Task: estimate the DFT (PBE) result for a nanosheet of tungsten(IV) telluride.
Answer: EA 3.59 eV

Task: estimate the rev-vdW-DF2 result for orthorhombic B2P3Sc [Cmcm, no. 63].
Answer: E_f -0.26 eV atom⁻¹

Q: What does DFT (PBEsol) give for BaSnO2S [P4/mmm] (at 6 GPa)?
A: The volumetric strain is -5.318 %.

Q: What does DFT (PBE) give for WRh3 [P63/mmc] (+1% biaxial strain in the (0001) plane)?
A: The unit-cell edge length a is 5.560 angstrom, the lattice constant c is 4.344 angstrom, the D_calc is 14.07 g/cm³, the avg. NN distance rNN is 2.698 angstrom, the shortest bond length from W to its first coordination sphere is 2.698 angstrom and the longest W bond length in the first coordination shell is 2.780 angstrom.
Experiment gives unstrained WRh3 (P63/mmc) a = 5.453, c = 4.35 Å (diffraction).

Task: estimate the DFT (r2SCAN) result for rhombohedral N4Nb2TiZr [R3m, no. 160] (-1% (0001) biaxial strain).
Answer: calculated band gap Eg 0.00 eV

Task: estimate the HSE03 result for tetragonal BHg3N3 [P4/mmm, no. 123].
Answer: calculated band gap Eg 0.00 eV

Task: estimate the DFT (PBEsol) result for rhombohedral In2N4ScY [R-3m, no. 166].
Answer: mh* (harmonic average over directions) 0.608 m₀, G_VRH 96.18 GPa, VRH Young's modulus 245.6 GPa, elastic stiffness c11 350.9 GPa and elastic stiffness c12 113.7 GPa

Q: What does DFT (PBEsol) give for tetragonal C2Hf5N3 [I4/mmm, no. 139] (-2.4% axial strain in the [001] direction)?
A: The mean atomic volume is 11.5 A^3/atom.